Computed values

Formula; Symmetry; Theory; Volume [Å³ per atom]; expt.
PdTiSi; F-43m; PET-OMat-S (machine-learned potential); 16.9; -
ZnSnO3; C2/m; PBEsol; 12.8; -
Zn2Na2CSe; P4mm; MACE-MPA-0 (machine-learned potential); 21.1; -
Ge2SSe; P21/m; rev-vdW-DF2; 22.2; -
LiSiNO; Pca21; r2SCAN; 9.8; -
GeSi2O6; C222; SevenNet-l3i5 (machine-learned potential); 14.9; -
Ni4GeSi3; Pm; PBEsol; 12.1; -
HfO2; P21212; PET-MAD-S 1.6 (machine-learned potential); 10.9; HfO2 (P21/c): volume 11.53 Å³/atom (diffraction)